First-principles data

Within r²SCAN+rVV10, strontium bismuth copper telluride (SrBiCuTe3) (Cmcm) is found to have an incompressibility of 43 GPa. magnesium nickel oxide (Mg2Ni3O5) (R-3m) was studied in DFT (r2SCAN), where its incompressibility equals 196 GPa. Within DFT (r2SCAN), SrGaGe (P-6m2) is found to have an incompressibility of 51 GPa. Within DFT (r2SCAN), Cu2ZnSnS4 (Pm) is found to have an incompressibility of 70 GPa. In experiments on Cu2ZnSnS4 (ordered kesterite, I-4), the bulk modulus is 74 GPa (300 K, high-pressure powder XRD). Within DFT (r2SCAN), NaFeCuAs2 (I-4m2) is found to have an incompressibility of 32 GPa. Within r²SCAN+rVV10, thallium lead fluoride (TlPbF3) (P4/nmm) is found to have an incompressibility of 32 GPa. Within DFT (PBE), intermetallic Nb4MoRu3 (Im-3m) is found to have an incompressibility of 233 GPa. Ti3Ir (Cccm) (no spin) was studied in DFT (PBE), where its incompressibility equals 164 GPa. manganese rhodium arsenide (MnRhAs) (P-62m) was studied in DFT (r2SCAN), where its incompressibility equals 147 GPa. Experimentally, MnRhAs (P-62m) has a bulk modulus of 117.2 GPa (high-pressure X-ray diffraction). K2BaCu3As3 (P-62m) was studied in r²SCAN+rVV10, where its incompressibility equals 52 GPa. Within DFT (r2SCAN), intermetallic HfRhGa5 (P4/mmm) is found to have an incompressibility of 121 GPa. Within DFT (r2SCAN), thorium nickel silicide (ThNiSi) (P63/mmc) is found to have an incompressibility of 128 GPa. Within DFT (r2SCAN), europium magnesium bismuth antimonide (EuMg5Bi2Sb2) (P-3m1) is found to have an incompressibility of 42 GPa. Within DFT (r2SCAN), intermetallic CoBe3 (Fm-3m) is found to have an incompressibility of 155 GPa. Within DFT (r2SCAN), anyuiite (AuPb2) is found to have an incompressibility of 63 GPa. Cs2PoF6 (Fm-3m) was studied in r²SCAN+rVV10, where its incompressibility equals 16 GPa. rubidium platinum germanide (RbPt4Ge2) (R-3m) was studied in DFT (r2SCAN), where its incompressibility equals 77 GPa. Within r²SCAN+rVV10, rubidium gold arsenide (RbAuAs2) (Cmce) is found to have an incompressibility of 28 GPa. Within DFT (r2SCAN), barium gold arsenide (BaAu8As) (Immm) is found to have an incompressibility of 87 GPa. YbRu2P2 (I4/mmm) was studied in DFT (r2SCAN), where its incompressibility equals 144 GPa. FeAsO4 (P21/c) was studied in r²SCAN+U, where its incompressibility equals 217 GPa. Within DFT (PBE), Rh2Te (I4/mmm) is found to have an incompressibility of 155 GPa. Within r²SCAN+rVV10, Ti(PO4)Cl (P4/nmm) is found to have an incompressibility of 47 GPa. europium ruthenium silicide (EuRuSi) (P4/nmm) was studied in DFT (r2SCAN), where its incompressibility equals 67 GPa. Within DFT (r2SCAN), Tl2SiF6 (Fm-3m) is found to have an incompressibility of 26 GPa. Lu3Cd (P63/mmc) was studied in DFT (r2SCAN), where its incompressibility equals 53 GPa. Within DFT (r2SCAN), K4Nb3O8(OH)2 (Amm2) is found to have an incompressibility of 113 GPa. C15 CeNi2 was studied in DFT (r2SCAN), where its incompressibility equals 134 GPa. Within DFT (r2SCAN), yttrium aluminum germanide (YAlGe) (Cmcm) is found to have an incompressibility of 88 GPa. BaRhSn (P4/nmm) was studied in DFT (r2SCAN), where its incompressibility equals 31 GPa. Within DFT (r2SCAN), intermetallic NaSrCdBi (F-43m) is found to have an incompressibility of 27 GPa. HfW3O8 (P3m1) was studied in DFT (r2SCAN), where its incompressibility equals 216 GPa.